With DFT (LDA), we obtain for RbBF₄ (rubidium fluoroborate) [P4/mbm, No. 127] (remark: doubtful: it relaxed to a cell whose proportions differ from the given one's by over 8%) an E_form of -2.69 eV per atom. In the lab, RbBF4 (Pnma) shows a formation enthalpy of -1880 kJ/mol, or -3.247 eV/atom (298.15 K, National Bureau of Standards critical evaluation of thermochemical measurements).